Simulation summary

At the DFT-r2SCAN level, rhombohedral tantalum molybdenum nitride TaMoN in R3m shows an energy of formation of -0.6 eV/atom.
According to DFT-PBE, RuIr in P-3m1 has an energy of formation of 0.0 eV/atom.
At the DFT-PBEsol level, tetragonal La-Pd-Pb compound LaPd2Pb in P4/mmm shows an energy of formation of -0.5 eV/atom.
According to DFT-PBEsol, A15 SnV3 has an energy of formation of -0.1 eV/atom. As measured, it has a formation enthalpy of -66.9 kJ/mol (cubic, 298 K).
According to DFT-PBE, HfTi3N4 in P4/mmm has an energy of formation of -1.7 eV/atom.
According to DFT (LDA), tetragonal YB2C2 in P4/mbm has an energy of formation of -0.5 eV/atom.
At the DFT-PBE level, tetragonal Mo-Rh-Al compound MoRhAl2 in P4/mmm shows an energy of formation of -0.5 eV/atom.
At the DFT-PBEsol level, trigonal Au-Ag-Cd compound AuAg2Cd in P-3m1 shows an energy of formation of 0.0 eV/atom.
According to revPBE+D3, cubic aluminum gallium phosphide Al3GaP4 in P-43m (remark: doubtful: it includes the strain energy of another functional's geometry) has an energy of formation of -0.6 eV/atom.
At the DFT-PBEsol level, B2 OsTi in Pm-3m shows an energy of formation of -0.7 eV/atom.
At the DFT-PBEsol level, NaAlSi in P4/nmm shows an energy of formation of -0.1 eV/atom.
At the DFT (LDA) level, LaZn in Pm-3m shows an energy of formation of -0.3 eV/atom. Measurements on it find a formation enthalpy of -59.99 kJ/mol (powder, 298 K, solution calorimetry in liquid tin).